{"compound": "NiClI", "space_group": "R3m", "system": "2 GPa", "method": "PBE+D3(BJ)", "dilatation ΔV/V [%]": -6.350}
{"compound": "rock-salt PbTe", "method": "PBEsol", "remark": "without LO-TO splitting", "top zone-centre optical mode [cm^-1]": 49, "lab value": "highest zone-centre phonon = 31.69 cm⁻¹ (300 K, zone-centre TO phonon)"}
{"compound": "luzonite-type In3GaAs4", "space_group": "P-43m", "method": "PBE+D3", "mean atomic volume [Å^3/atom]": 27.4}
{"compound": "FePtPd", "space_group": "Imm2", "method": "PBE", "calculated bandgap [eV]": 0.00}
{"compound": "C", "system": "sheet, uniaxial Δa/a_0 = +1.5%, with a the shortest lattice vector", "method": "LCBOP (force field)", "E_strain [meV atom⁻¹]": 5.572, "uniaxial membrane stress (negative in compression) [N/m]": 4.474}
{"compound": "Ba2ZrTiO6", "space_group": "P4/mmm", "system": "-1% strain applied along the [110] axis", "method": "LDA", "E_strain [meV atom⁻¹]": 1.223, "uniaxial stress (+ tensile, − compressive) [GPa]": -2.743}
{"compound": "Hg3Sb2P4", "space_group": "P-43m", "method": "PBE", "remark": "doubtful", "electronic DOS in a window of about ±0.2 eV centered on the Fermi energy [states/eV per atom]": 0.147}
{"compound": "Zr2Co2In", "space_group": "P4/mbm", "method": "PBE", "length of lattice vector a [angstrom]": 7.205, "cell length c [angstrom]": 3.294, "lab value": "a = 7.205, c = 3.316 Å (powder, X-ray diffraction)"}
{"compound": "TaWS2Te2", "space_group": "P-6m2", "method": "r2SCAN+D3(BJ)", "formation energy [eV atom⁻¹]": -0.66}
{"compound": "AgSn3", "space_group": "P-6m2", "method": "PBE", "electronic DOS in a window of about ±0.2 eV centered on the Fermi energy [states/eV per atom]": 0.469, "average Fermi velocity [10⁵ m/s]": 9.576, "shear modulus (VRH average) [GPa]": 8.83, "aggregate Young's modulus Y (VRH) [GPa]": 25.03, "C11 [GPa]": 60.03, "C12 [GPa]": 47.79}
{"compound": "Na2Cu4S3", "space_group": "C2/m", "method": "LDA", "calculated bandgap [eV]": 0.00}
{"compound": "VAl3O6", "space_group": "R3", "method": "PET-OMat-S (machine-learned potential)", "lowest zone-centre optic mode frequency (negative when imaginary) [cm^-1]": 254.1}